Simulation summary

Formula, Space group, Case, measured, Method, Remark, Result
CoCu (11-20), P-6m2, d_slab = 4.9 Å, -, LDA, -, workfunction 4.55 eV
NbMoSe4, Pmma, "isolated sheet, 1L", -, rSCAN, doubtful: it includes the strain energy of another functional's geometry, formation energy -0.85 eV atom⁻¹
zinc-blende InP, F-43m, "(110) surface, 16.9 Å film", "electron affinity = 4.4 eV ((110) face, derived from the photoelectric threshold)", HSE06@PBE, -, CBM depth below vacuum 4.05 eV
Zr4TiN5, R-3m, -, -, MACE-MPA-0 (machine-learned potential), -, isotropic shear modulus μ (Hill approximation) 129.2 GPa; VRH-averaged elastic modulus E 331.3 GPa; C11 421.8 GPa; C12 159.7 GPa; C13 181.5 GPa; C33 395.9 GPa
AlZn, P-6m2, "Ag substituting for Al, 1 in 18", -, PBE+D3, doubtful: it includes the strain energy of another functional's geometry, substitution energy -0.26 eV
Sn3SSe2, P-3m1, -, -, LAK, doubtful: it includes the strain energy of another functional's geometry, formation energy -0.28 eV atom⁻¹
NbW2Mo, Pmmm, -, -, PBEsol, -, "near-Fermi-level density of states (DOS, window half-width ≈ 0.4 eV) 0.459 states/eV per atom"
TiTaNb2N4, P3m1, "V_N (q = 0) (next to 3 Ta and 3 Ti), (0001)-oriented, in-plane biaxial strain of +1.5%, supercell size 32 atoms", -, PBEsol, -, "near-Fermi-level density of states (DOS, window half-width ≈ 0.4 eV) 0.363 states/eV per atom"